DFT results

Tl2ZrO5 (space group Pnma); DFT (r2SCAN); average volume per atom: 14.0 A^3/atom
LaCuO3 (space group Im-3); DFT (r2SCAN); average volume per atom: 11.4 A^3/atom; vs expt.: LaCuO3 (P4/mmm): volume 11.59 Å³/atom (diffraction)
CsTa8Si2Te8 (space group C222); DFT (r2SCAN); magnetic moment: 0.00 μB per atom
Hf2In (space group P6_3/mmc), (21-30) face; DFT (r2SCAN); surface energy: 1.64 J m-2
Na2SrMg(PO4)2 (space group C2/c); hybrid DFT (HSE06); calculated VBM–CBM gap: 7.12 eV
Hf2ReIr (space group Fm-3m); DFT (r2SCAN); mass per unit volume: 17.67 g/cm3; formation energy ΔE_cp relative to the most competing phases: -73 meV atom⁻¹; atomization energy per atom: 7.65 eV/atom; D(E_F): 0.14 per eV per atom
AlTaO4 (space group P-421m); DFT (r2SCAN); ΔH_f: -3.17 eV/atom
Tc3Sb3As4 (space group Im-3m); r2SCAN+rVV10; mass per unit volume: 8.58 g/cm3; formation energy ΔE_cp relative to the most competing phases: 78 meV atom⁻¹; atomization energy per atom: 4.21 eV/atom; D(E_F): 0.33 per eV per atom